Formula & Symmetry & System & expt. & Method & Remark & Result \\
\hline
marcasite-type RuAs2 & - & uniaxial strain ∥ [010]: +0.75% & unstrained RuAs2 (Pnnm): volume = 16.61 Å³/atom (diffraction) & DFT-PBE & - & atomic volume 17.4 A^3/atom \\
rock-salt NdSe & No. 225 & - & - & PET-OMat-S (machine-learned potential) & without LO-TO splitting & maximum zone-center phonon frequency (no LO-TO splitting) 177 1/cm \\
ottemannite Sn2S3 & - & under biaxial strain of +3% in the (010) plane & unstrained Sn2S3 (Pnma): volume = 23.34 Å³/atom (diffraction) & rVV10 & - & atomic volume 25.7 A^3/atom \\
ordered ZnSn0.5Ge0.5N2 & No. 7 & pressurized to 2.5 GPa & - & DFT-PBE & - & maximum first-shell Ge–neighbour separation r_max 1.888 angstrom; volume strain εV -1.637 % \\
RuSi2 & No. 225 & - & - & SCAN & - & DOS near EF (about ±0.2 eV) 0.702 states/eV per atom; mean carrier speed at the Fermi energy 5.962 10⁵ m/s \\
ordered Ta1.5Nb1.5C2N & No. 6 & uniaxial strain ∥ [001]: +3% & - & DFT-PBE & - & DOS near EF (about ±0.4 eV) 0.465 states/eV per atom; E_strain 8.633 meV per atom; axial stress under uniaxial loading (tensile positive) 7.777 GPa \\
Pt3Co3Fe2 & No. 69 & same cell size and shape as Fe2Co3Ni3 & - & DFT (r2SCAN) & - & DOS near EF (about ±0.2 eV) 0.564 states/eV per atom; highest spin moment of any atom 2.954 Bohr magnetons \\
WNb3O8 & No. 65 & - & - & SCAN & - & DOS near EF (about ±0.4 eV) 0.403 states/eV per atom \\
ordered In0.5Ga0.5N & No. 8 & uniaxial strain ∥ [100]: +0.8% & - & DFT-PBE & - & a-axis length 12.59 angstrom; unit cell dimension b 3.384 angstrom; unit-cell parameter c 5.914 angstrom; D_calc 6.357 g/cm3; average nearest-neighbor distance 2.026 angstrom; shortest In nearest-neighbour distance 2.134 angstrom \\
SnZrBa2O6 & No. 123 & - & - & WC & - & electron effective mass 0.31 m0 \\
HgCd2SeTe2 & No. 156 & under biaxial strain of +1.5% in the (0001) plane & - & DFT (r2SCAN) & - & strain component in the direction normal to (0001) -1.261 % \\
InAuLi4Ge2 & No. 166 & - & - & DFT-PBE & - & D_calc 6.189 g/cm3; average nearest-neighbor distance 2.695 angstrom; a-axis length 4.506 angstrom; unit-cell parameter c 22.20 angstrom; mean distance between the germanium site and the 14 closest atoms 2.949 angstrom \\